crystal	symmetry	experiment	functional	remark	result
Ba(IO3)2·H2O	C2/c	b = 7.981 Å (single crystal, 295 K, single-crystal X-ray diffraction, on the paper's own axes)	r2SCAN+D3	-	a-axis lattice constant 13.119 Å; unit-cell edge length b 7.937 Å; unit-cell edge length c 8.992 Å; crystallographic angle β 131.25 deg
rock-salt TiC	Fm-3m	a = 4.33 Å	hybrid DFT (HSE06)	-	a-axis lattice constant 4.305 Å
orthorhombic germanium(II) selenide	-	a = 10.84 Å (orthorhombic layered alpha phase, powder, Pnma setting, X-ray diffraction reference card, on the paper's own axes)	DFT (r2SCAN)	-	a-axis lattice constant 11.190 Å; unit-cell edge length b 3.787 Å; unit-cell edge length c 4.677 Å
cesium antimonide (Cs2Sb)	Pnma, #62	a = 15.985, b = 6.319, c = 10.995 Å (diffraction, on the paper's own axes)	r2SCAN0	-	a-axis lattice constant 16.342 Å; unit-cell edge length b 6.435 Å; unit-cell edge length c 11.176 Å
chalcopyrite zinc germanium diarsenide	-	a = 5.67, c = 11.15 Å (diffraction)	revTPSS	-	a-axis lattice constant 5.677 Å; unit-cell edge length c 11.207 Å
Heusler Mn2VGa	Fm-3m	a = 5.905 Å (L21, 298 K)	DFT (PBE)	-	a-axis lattice constant 5.815 Å
CdCl2-type cobaltous chloride	-	a = 3.544 Å (CdCl2 type)	r2SCAN+rVV10	-	a-axis lattice constant 3.525 Å; unit-cell edge length c 17.125 Å
cubic perovskite KMnF3	Pm-3m	a = 4.19 Å (perovskite, 298 K, cubic or pseudocubic cell)	DFT (r2SCAN)	-	a-axis lattice constant 4.184 Å
olivine-type Mg2GeSe4	-	-	DFT (LDA)	-	a-axis lattice constant 13.257 Å; unit-cell edge length b 7.729 Å; unit-cell edge length c 6.247 Å
hexagonal phosphoric anhydride	-	a = 10.31, c = 13.3 Å (metastable rhombohedral, hexagonal axes)	MS2	it relaxed far from the starting structure	a-axis lattice constant 11.171 Å; unit-cell edge length c 13.706 Å
hexagonal Mn5Si3	P6_3/mcm, #193	a = 6.912, c = 4.812 Å	AM05	-	a-axis lattice constant 6.667 Å; unit-cell edge length c 4.539 Å
ScRh3 intermetallic	Pm-3m, #221	a = 3.898 Å (diffraction)	rev-vdW-DF2	-	a-axis lattice constant 3.899 Å